Computed values

* monoclinic ordered MoSe1.5Te0.5 in Cm, 2D sheet, 1 monolayer: PET-OMat-S+D3(BJ) (machine-learned potential) formation energy -0.46 eV/atom
* monoclinic Nb2W2CN3 in Pm, Mn_{W} center (next to 2 C and 4 N), substituted fraction x = 1/6: GGA-PBEsol density of states within about 0.4 eV of the Fermi level 0.198 states/eV per atom, spin polarisation near the Fermi level 24.50 %, net spin moment of the cell 2.447 μB, largest spin moment on one atom 2.174 μB
* IrO2 in P42/mnm, (110) surface, 9.6 Å film: r²SCAN surface energy 1.80 J/m2
* orthorhombic Ti2TaRuAl8 in Amm2, neutral Ta_{Ti} center (site 2 of 2), supercell size: 36 atoms: GGA-PBE density of states within about 0.4 eV of the Fermi level 0.507 states/eV per atom
* trigonal AlIn3N2As2 in P3m1: MACE-MPA-0 (machine-learned potential) formation energy -0.02 eV/atom
* diamond (C), (110) surface, hydrogen-terminated film, 15.1 Å thick: HSE06@PBE computed smallest direct gap 2.705 eV; vs lab value: bulk C (diamond, Fd-3m): smallest direct gap = 7.5 eV (approximate)
* tetragonal Pb2HfTiO6 in I4/m: GGA-PBEsol formation energy -2.53 eV/atom
* Y2Sc3N5 in C2/m, Ti substituting for Sc (site 1 of 2), 1 in 9: r²SCAN+rVV10 (remark: doubtful: it includes the strain energy of another functional's geometry) substitution energy 0.59 eV
* L12 Cu3Au in Pm-3m, (111) surface, 6.4 Å film: PET-OMAD-S (machine-learned potential) surface energy 1.39 J/m2
* cubic YB6(111) surface in Pm-3m, thickness t = 4.7 Å: GGA-PBEsol ionization energy 4.79 eV
* tetragonal SrTiO3: GGA-PBEsol volume 11.8 Å³/atom; vs lab value: volume = 11.84 Å³/atom (diffraction)
* monoclinic SnSi5Ge3C3 in Pm: GGA-PBEsol density of states within about 0.4 eV of the Fermi level 0.101 states/eV per atom, shear modulus (Hill average) 61.05 GPa, Young's modulus (Hill average) 153.0 GPa, highest zone-centre vibration of the computed cell 789.8 cm⁻¹
* VNiSi in F-43m: WC largest spin moment on one atom 0.831 μB
* rhombohedral Si3C in R3m, Al_{Si} center (next to 3 C), substituted fraction x = 1/21: r²SCAN lattice constant a 3.408 Å, lattice constant c 17.65 Å, mean distance from the doped site to its 3 nearest neighbours 2.150 Å, change in volume per atom 0.799 %
* ferrite (Fe), neutral v_{Fe} center, 32-atom cell, chemical potentials of the pure elements: GGA-PBEsol formation energy 2.47 eV; vs lab value: Fe (α, Im-3m): vacancy formation energy = 1.6 eV (ferromagnetic)
* gamma′-TaCo3(111) surface, thickness t = 6.2 Å: GGA-PBE (remark: doubtful: it includes the strain energy of another functional's geometry) surface energy 2.96 J/m2
* inverse Heusler Mn2RuSi in F-43m: revTPSS (remark: doubtful) computed band gap 0.00 eV
* orthorhombic ordered Si0.5Ge0.5 in Imm2, N_{Ge} center, -1% biaxial strain in the (001) plane ({100} in the parent tetragonal cell), 1/16 doping: PET-OMat-S (machine-learned potential) substitution energy 0.56 eV
* SrMgHfTiO6 in Pmm2: GGA-PBEsol mean electron effective mass 0.77 m_e
* SrC2-I: r²SCAN lattice constant a 4.104 Å, lattice constant c 6.812 Å, density 3.231 g/cm³, mean distance to the nearest neighbour 1.763 Å, shortest distance between two atoms 1.255 Å; vs lab value: a = 4.11 Å, density = 3.19 g/cm³ (pycnometry)
* monoclinic TiPdSi2(010) surface in P2_1/m, thickness t = 7.0 Å: BLYP (remark: doubtful: it includes the strain energy of another functional's geometry) surface energy 0.85 J/m2
* orthorhombic InGaAlSb3(010) surface in Imm2, thickness t = 8.9 Å: LDA ionization energy 4.70 eV
* Nb3CN2 in P-6m2, neutral N interstitial, 24-atom cell, from the pure elements: MACE-MPA-0 (machine-learned potential) formation energy 1.99 eV
* Ge3Sn in P21/m, (010) surface, 4.1 Å film, hydrogen-capped: vdW-DF2 computed band gap 2.45 eV